DFT results

At the optB88-vdW level, hcp Cu shows a density of states within about 0.2 eV of the Fermi level of 0.315 states/eV per atom, a mean Fermi velocity of 10.04 10⁵ m/s, a shear modulus (Hill average) of 49.88 GPa, a Young's modulus (Hill average) of 134.8 GPa, an energy relative to the fcc structure of 5.67 meV/atom and a Poisson's ratio (Hill average) of 0.352. Experiment gives Cu (Fm-3m) a shear modulus of 46 GPa (99.90% pure), a Young's modulus of 123 GPa (approximate) and a Poisson's ratio of 0.35 (298 K). According to HSE06, orthorhombic LaPS (No. 62) has a calculated smallest direct gap of 1.325 eV. At the PET-OMat-S (machine-learned potential) level, MoCu2B4 (Immm) shows a volume of 9.0 Å³/atom. At the r²SCAN level, tetragonal CoNi₁₂Au₃ (No. 123) shows a density of 11.84 g/cm³, a mean distance to the nearest neighbour of 2.517 Å, a lattice constant a of 3.631 Å, a lattice constant c of 14.40 Å and a mean distance from the Au site to its 12 nearest neighbours of 2.589 Å. At the SevenNet-0 (machine-learned potential) level, orthorhombic Nb₂W₂CN₂ (No. 44) shows a bulk modulus of 301 GPa. At the PBEsol level, Na2Mn3Cl8 (R-3m) (spins up-up-down) shows a mean distance to the nearest neighbour of 2.551 Å. According to DD-RSH-CAM, monoclinic Al₂Ti₂O₇ (No. 15) (pressure: 12 GPa) has a calculated smallest direct gap of 6.392 eV. According to vdW-DF3-opt2, triclinic C₇H₇ClN₂O (No. 2) (remark: doubtful) has a hole mass (harmonic mean over directions) of 4.191 m_e.